compound & space group & system & functional & remark & result & experiment \\
\hline
PbCdSSe & R3m, #160 & - & r²SCAN & - & ρ 7.249 g/cm3; mean distance to the closest neighbouring atom 2.847 Å; a 4.111 Å; c-axis lattice parameter 20.22 Å; Cd-site bond length averaged over the 6 nearest neighbours 2.815 Å & - \\
La$_{2}$CuZnN & P4/mmm, #123 & - & GGA-PBEsol & - & DOS within ~0.4 eV of E$_{F}$ 0.622 states/eV per atom; arithmetic mean of the Voigt and Reuss shear moduli 45.70 GPa; polycrystalline Young's modulus (Hill) 116.8 GPa; elastic constant C$_{11}$ 158.8 GPa; elastic constant C$_{12}$ 41.73 GPa; elastic constant C$_{13}$ 54.72 GPa & - \\
sulfur dioxide & Aea2, #41 & under 2 GPa pressure & HSE06+D3 & - & computed lowest direct bandgap 4.991 eV & - \\
KRhS$_{2}$ & P-3m1, #164 & - & TASK & - & directionally averaged hole effective mass (harmonic mean) 1.350 m₀ & - \\
sodium bismuth titanate & R3, #146 & - & r²SCAN & - & computed lowest direct bandgap 3.188 eV & Bi0.5Na0.5TiO3 (rhombohedral perovskite, R3c): band gap = 3.3 eV \\
AgTeF$_{6}$ & Fm-3m, #225 & (111) biaxial strain, ε$_{∥}$ = +2.4%, ε$_{⊥}$ = 0 & vdW-DF-cx & - & DOS within ~0.2 eV of E$_{F}$ 0.181 states/eV per atom; strain energy 6.325 meV/atom; average in-plane stress (tensile positive) 1.872 GPa & - \\
CuGaSTe & I2$_{1}$2$_{1}$2$_{1}$, #24 & - & HSE & - & computed bandgap 1.34 eV & - \\
rock-salt PbSe & Fm-3m & -0.5% biaxial strain in the (110) plane & GFN1-xTB (tight binding) & - & V/N 25.8 Å³/atom & unstrained PbSe (Fm-3m): volume = 28.67 Å³/atom (298 K, diffraction) \\
Ga$_{6}$PNSb$_{4}$ & C222, #21 & - & GGA-PBEsol & - & incompressibility 65 GPa & - \\
ScIn$_{2}$Ga$_{2}$N$_{5}$ & Imm2, #44 & - & r²SCAN & - & frequency of the lowest Γ-point optical mode (negative values denote imaginary frequencies) 81.40 cm⁻¹; mean phonon thermal conductivity κ$_{ph}$ at a temperature of 300 K 48.02 W/m-K; mean phonon thermal conductivity κ$_{ph}$ at room temperature, excluding phonon-isotope scattering 49.52 W/m-K & - \\
Co$_{3}$Al$_{2}$Ge & Cmmm, #65 & at the lattice parameters of Co$_{3}$Ga$_{2}$Ge & PBEsol+DMFT & - & long-time d-shell moment in the paramagnet (maximum over sites) 0.316 μ_B; largest instantaneous d-shell moment m$_{inst}$ 1.358 μ_B; quasiparticle mass enhancement 1.628 & - \\
Sr$_{2}$N$_{2}$Cl & C2/c, #15 & ε$_{biax}$ = -1% in the (001) plane & GGA-PBEsol & - & V/N 19.0 Å³/atom & - \\
O1-nickel dioxide & P-3m1, #164 & +0.8% strain applied along the [1-100] axis & HSE06+D3 & without LO-TO splitting & ω$_{max}$(Γ) 707 cm⁻¹ & - \\
Sr$_{2}$CdPSb & Cmc2$_{1}$, #36 & - & TASK & - & average electron effective mass 0.25 m₀ & - \\
MgIrPtZn & F-43m & - & r²SCAN & - & ΔE$_{f}$ -0.51 eV/atom & - \\
NbZrAg & I4mm, #107 & - & optB88-vdW & - & computed bandgap 0.00 eV & - \\
GaAl4As5 & I-4 & - & MACE-MPA-0 (machine-learned potential) & - & incompressibility 81 GPa & - \\
AgHg$_{2}$AlSe$_{4}$ & I-42m, #121 & - & HSE & - & computed lowest direct bandgap 0.958 eV & - \\
InGa$_{4}$BSb$_{6}$ & P3m1, #156 & - & r²SCAN & - & ΔE$_{f}$ -0.03 eV/atom & - \\
Hf2GeN & P63/mmc & +1.2% biaxial strain in the (0001) plane & GGA-PBEsol & - & DOS within ~0.2 eV of E$_{F}$ 0.358 states/eV per atom; average in-plane stress (tensile positive) 2.362 GPa & - \\
CaPdRhP2 & I-4m2 & - & SG4 & - & computed bandgap 0.00 eV & - \\
Rb$_{2}$AuH$_{5}$ & I4mm, #107 & ε$_{biax}$ = +2.4% in the (001) plane & HSE & without LO-TO splitting & ω$_{max}$(Γ) 2087 cm⁻¹ & - \\
Al$_{2}$BAs$_{3}$ & Imm2, #44 & ε$_{biax}$ = -0.5% in the (100) plane & TM & - & computed bandgap 0.74 eV & - \\
Sr$_{2}$GaAuN & P4/mmm, #123 & - & HSE & - & DOS within ~0.2 eV of E$_{F}$ 0.404 states/eV per atom & - \\
Si$_{7}$C & Cm, #8 & - & SevenNet-0 (machine-learned potential) & without LO-TO splitting & ω$_{max}$(Γ) 582 cm⁻¹ & - \\
Fr$_{2}$AsP$_{2}$ & Fmmm, #69 & - & r²SCAN & doubtful & average electron effective mass 0.48 m₀ & - \\
Hg$_{2}$Ge$_{2}$P$_{3}$Bi & C2, #5 & - & HSEsol & - & V/N 24.2 Å³/atom & - \\
K$_{2}$Ag$_{2}$SeTe & P-6m2, #187 & - & HSE & - & average electron effective mass 0.14 m₀ & - \\
LuMgNO & P4/mmm & +3% biaxial strain in the (110) plane & optB86b-vdW & - & strain energy 22.99 meV/atom; average in-plane stress (tensile positive) 9.758 GPa & - \\
Zn$_{3}$SeTe$_{2}$ & Imm2, #44 & - & GGA-PBEsol & - & ΔE$_{f}$ -0.48 eV/atom & - \\
In4Ga3As7 & R3m & - & PET-OMAD-S (machine-learned potential) & - & frequency of the lowest Γ-point optical mode (negative values denote imaginary frequencies) 25.98 cm⁻¹; mean phonon thermal conductivity κ$_{ph}$ at a temperature of 300 K 11.14 W/m-K; κ$_{ph}$(300 K) perpendicular to the c axis 12.13 W/m-K; c-axis component of the lattice thermal conductivity tensor at room temperature 9.162 W/m-K; mean phonon thermal conductivity κ$_{ph}$ at room temperature, excluding phonon-isotope scattering 11.19 W/m-K & - \\
HgZn$_{2}$Te$_{3}$ & Imm2, #44 & - & PET-OMAD-S+D3(BJ) (machine-learned potential) & - & frequency of the lowest Γ-point optical mode (negative values denote imaginary frequencies) 26.51 cm⁻¹; mean phonon thermal conductivity κ$_{ph}$ at a temperature of 300 K 1.885 W/m-K; mean phonon thermal conductivity κ$_{ph}$ at room temperature, excluding phonon-isotope scattering 1.902 W/m-K & - \\